Ca1 Mo1 N2 (P6₃/mmc) / DFT-HSE06 / theoretical minimum direct band gap: 1.72 eV
Cl4 O25 W9 (P-1) / DFT-r2SCAN / theoretical minimum direct band gap: 2.28 eV
Cl2 Cs1 I4 Nb1 (I-4m2) / HSEsol / theoretical minimum direct band gap: 1.19 eV / density ρ: 3.87 g/cm3 / energy relative to competing phases: 28 meV atom⁻¹
antifluorite K₂Te / DFT-PBE / theoretical minimum direct band gap: 2.19 eV
BaSr2PbF8 (I4/mmm) / r2SCAN0 / theoretical minimum direct band gap: 7.95 eV / density ρ: 5.42 g/cm3 / energy relative to competing phases: 10 meV atom⁻¹
double perovskite Sr₂CaMoO₆ / DFT-HSE06 / theoretical minimum direct band gap: 3.83 eV; vs observed: optical gap = 2.7 eV (at room temperature, from the onset of optical absorption)
Ba1 Bi1 F6 K1 (P3) / DFT-HSE06 / theoretical minimum direct band gap: 7.01 eV / density ρ: 5.42 g/cm3 / energy relative to competing phases: 3 meV atom⁻¹
ordered Cs₀.₅Rb₀.₅F (R-3m) / r2SCAN+rVV10 / theoretical minimum direct band gap: 6.52 eV
C2 Li2 O6 Zn1 (R-3) / DFT-HSE06 / theoretical minimum direct band gap: 6.59 eV
TlCuW2O8 (P2) / DFT-HSE06 / theoretical minimum direct band gap: 0.78 eV
In1 S2 Tl1 (I-4m2) / HSEsol / theoretical minimum direct band gap: 2.40 eV / theoretical Eg^SOC: 1.84 eV / density ρ: 6.29 g/cm3 / energy relative to competing phases: 37 meV atom⁻¹; vs observed: In1 S2 Tl1 (monoclinic layered, C2/c): smallest direct gap = 2.28 eV (300 K, optical measurements), band gap = 2.23 eV (300 K, optical measurements)
ordered Cd₀.₂₅Zn₀.₇₅Te (Pm) / HSEsol / theoretical minimum direct band gap: 1.92 eV / density ρ: 5.78 g/cm3 / energy relative to competing phases: 14 meV atom⁻¹
P4 Ru1 Si4 (P1) / DFT-r2SCAN / theoretical minimum direct band gap: 1.97 eV
Mo2 S6 Si1 (Aem2) / DFT-HSE06 / theoretical minimum direct band gap: 2.16 eV
Ac2 Mn1 O6 V1 (R-3) / r2SCAN+rVV10 / theoretical minimum direct band gap: 0.09 eV
Cl1 O1 Sc1 (Pmmn) / DFT-HSE06 / theoretical minimum direct band gap: 5.99 eV
LiTaF6 (R-3) / r2SCAN0 / theoretical minimum direct band gap: 10.05 eV / density ρ: 4.69 g/cm3 / energy relative to competing phases: -76 meV atom⁻¹
I1 Ir1 Te1 (Pnma) / DFT-HSE06 / theoretical minimum direct band gap: 1.54 eV
Cl1 Co1 O3 Sr2 (P2₁/m) / r2SCAN+U / theoretical minimum direct band gap: 1.61 eV
Na2CO3 (C2/m), no spin / DFT-r2SCAN / theoretical minimum direct band gap: 4.89 eV
Cl6 K2 Pb1 (P2₁/c) / DFT-HSE06 / theoretical minimum direct band gap: 2.76 eV
As1 H1 I2 O1 (P-1) / DFT-HSE06 / theoretical minimum direct band gap: 2.95 eV
Ba2 O6 Se1 Sr1 (Fm-3m) / DFT-HSE06 / theoretical minimum direct band gap: 4.77 eV / density ρ: 6.12 g/cm3 / energy relative to competing phases: -17 meV atom⁻¹
Ag1 Cl3 (P-3m1) / DFT-PBE / theoretical minimum direct band gap: 1.53 eV